Calculated properties

HSEsol predicts that SiO2 (Ima2) (+2% biaxial strain in the (001) plane, other dimensions held) has a theoretical lowest direct bandgap of 7.403 eV. In experiments on unstrained SiO2 (P42/mnm), the optical gap is 8.75 eV (single crystal, 290 K, optical absorption threshold).

SCAN gives ordered Si2.5Ge0.5Sb4 (Pm) (+3% uniaxial strain along [100], other dimensions held) (remark: doubtful) an electronic density of states near the Fermi level (within about 0.4 eV) of 0.301 states/eV per atom.

MACE-MPA-0+D3(BJ) (machine-learned potential) predicts that InRbH4 (I-4m2) has a C11 of 15.82 GPa, a C12 of 16.49 GPa, a C13 of 7.79 GPa, a C33 of 31.63 GPa and a C44 of -1.00 GPa.

PET-MAD-S 1.6 (machine-learned potential) gives thenardite (Na2SO4) (Fddd) (+2% uniaxial strain along [100]) a strain energy per atom of 1.090 meV per atom and a uniaxial tensile stress (negative in compression) of 1.383 GPa.